First-principles data

| Compound | Space group | Functional | K_0 [GPa] | measured |
|---|---|---|---|---|
| Li2Ni3Si | P63/mmc | r2SCAN meta-GGA | 118 | - |
| epsilon-ferric oxyhydroxide | Pmn21 | r2SCAN+U | 145 | bulk modulus 142.8 GPa (powder, energy-dispersive XRD in a multi-anvil press) |
| CeHSe | P63/mmc | GGA-PBE | 63 | - |
| Gd2LuPt2 | C2/m | r2SCAN meta-GGA | 71 | - |
| Nb3Ni9Al4 | Pm-3m | GGA-PBE | 174 | - |
| Li2SnSeS2 | Cmc21 | r2SCAN meta-GGA | 31 | - |
| RbGd2CuSe4 | Cmcm | r2SCAN+rVV10 | 50 | - |
| Li4SeO5 | C2/c | r2SCAN meta-GGA | 75 | - |
| TlAl(CO3)2 | R-3 | r2SCAN meta-GGA | 72 | - |
| Co2VGe | Fm-3m | r2SCAN meta-GGA | 222 | - |
| EuPdSi | P213 | r2SCAN meta-GGA | 81 | - |
| KNb(PO4)2 | C2/m | r2SCAN meta-GGA | 33 | - |